B2As (C2/m)
functional: DFT-HSE06
computed bandgap energy: 2.35 eV

NaH4BO4 (I41/a)
functional: DFT-HSE06
computed bandgap energy: 7.55 eV

K4SrU3O12 (Im-3m)
functional: r²SCAN+rVV10
computed bandgap energy: 2.34 eV

Ra2ZrTiO6 (R3m)
functional: r²SCANh
computed bandgap energy: 3.72 eV

RbTlZn2F6 (Fm-3m)
functional: HSEsol
computed bandgap energy: 5.65 eV

tin(IV) selenide (R-3m)
functional: DFT-HSE06
computed bandgap energy: 0.96 eV
observed: SnSe2 (trigonal, P-3m1): band gap 0.97 eV

MgBe2(PO4)2 (C2)
functional: DFT-HSE06
computed bandgap energy: 7.44 eV

NaNb2O4 (F-43m)
functional: DFT-r2SCAN
computed bandgap energy: 0.40 eV

MgCuAs (R3)
functional: DFT-r2SCAN
computed bandgap energy: 0.11 eV

hafnium nickel tin (P63mc), spin-paired calculation
functional: DFT-r2SCAN
computed bandgap energy: 0.00 eV
observed: HfNiSn (F-43m): band gap 0.49 eV (roughly, above 200 K, from the activation of conduction, on a single crystal)

Mn2(NH3)S2 (P21/m)
functional: DFT-r2SCAN
computed bandgap energy: 1.98 eV

Na2CrSe2 (Immm)
functional: r²SCAN+rVV10
computed bandgap energy: 1.23 eV